{"formula": "In₂Ga₂N₃As", "sg": "Pmm2", "xc": "PET-MAD-S 1.6 (machine-learned potential)", "bulk modulus B [GPa]": 122}
{"formula": "AuCd₃", "sg": "Pm3̄m", "xc": "PET-OMAD-S (machine-learned potential)", "bulk modulus B [GPa]": 76}
{"formula": "Bi₂YLuO₆", "sg": "P3m1", "xc": "SevenNet-l3i5 (machine-learned potential)", "bulk modulus B [GPa]": 125}
{"formula": "NaLiCl2", "sg": "P4/mmm", "xc": "GGA-PBEsol", "bulk modulus B [GPa]": 30}
{"formula": "NaY₂Zn₈In", "sg": "Pmm2", "xc": "PET-MAD-S 1.6 (machine-learned potential)", "bulk modulus B [GPa]": 62}
{"formula": "YScP₂", "sg": "P4/mmm", "xc": "DFT-LDA", "bulk modulus B [GPa]": 103}
{"formula": "B1 potassium hydride", "xc": "rev-vdW-DF2", "bulk modulus B [GPa]": 15, "experiment": "bulk modulus = 15.6 GPa (powder, high-pressure X-ray diffraction)"}
{"formula": "Ti₂TaMoSi₄", "sg": "Pmm2", "xc": "PET-OMat-S (machine-learned potential)", "bulk modulus B [GPa]": 158}
{"formula": "wurtzite beryllium selenide", "xc": "r²SCAN", "bulk modulus B [GPa]": 80, "experiment": "BeSe (F-43m): bulk modulus = 92.2 GPa"}
{"formula": "Ca3Ag3PSb2", "sg": "P-6", "case": "on the lattice of Ca3Ag3PAs2", "xc": "PET-OMat-S (machine-learned potential)", "bulk modulus B [GPa]": 85}
{"formula": "Cd₆S₅Te", "sg": "P3m1", "xc": "GGA-PBEsol", "bulk modulus B [GPa]": 57}
{"formula": "Zr₅Al₂C₃", "sg": "R3̄m", "xc": "PET-OMAD-S (machine-learned potential)", "bulk modulus B [GPa]": 124}
{"formula": "ordered In₀.₅Ga₀.₅N", "sg": "P3m1", "xc": "MACE-MPA-0 (machine-learned potential)", "bulk modulus B [GPa]": 117}
{"formula": "NaAuHg", "sg": "P-6m2", "xc": "SevenNet-0 (machine-learned potential)", "bulk modulus B [GPa]": 28}
{"formula": "hexagonal titanium diboride", "xc": "GGA-PBE", "bulk modulus B [GPa]": 253, "experiment": "bulk modulus = 252 GPa (hexagonal, from single-crystal elastic constants)"}
{"formula": "ordered Sn₀.₅Ge₀.₅", "sg": "F4̄3m", "xc": "r²SCAN", "bulk modulus B [GPa]": 55}